First-principles data

Li2MgPb in P63/mmc, (0001) surface, 4.3 Å film by HSEsol -> ionization potential 3.1 eV
m-lithium metazirconate, (010) surface plane, film thickness 9.1 Å by GGA-PBEsol -> ionization potential 5.4 eV
disilicon dinitride oxide, (110)-oriented slab, thickness t ≈ 9 Å by LAK -> ionization potential 7.0 eV
β-mercuric sulfide, (110) surface plane, film thickness 12.5 Å by PW91 -> ionization potential 5.4 eV [observed: HgS (phase not stated): ionisation energy 5.9 eV (photoelectric threshold)]
sodium hexafluorobismuthate in Fm-3m, (001) surface plane, film thickness 8.6 Å by HSE06@PBE -> ionization potential 11.9 eV
AlGaInN3 in P3m1, (11-20) surface plane, film thickness 8.1 Å by vdW-DF2 -> ionization potential 5.5 eV
α-germanium monoselenide in Pnma, 2D sheet, 1-layer by LAK -> ionization potential 4.4 eV [observed: GeSe (orthorhombic layered, Pnma): ionisation energy 5.48 eV (XPS)]
HfSSe in P2/m, 2D sheet, 1-layer by MS2 -> ionization potential 6.0 eV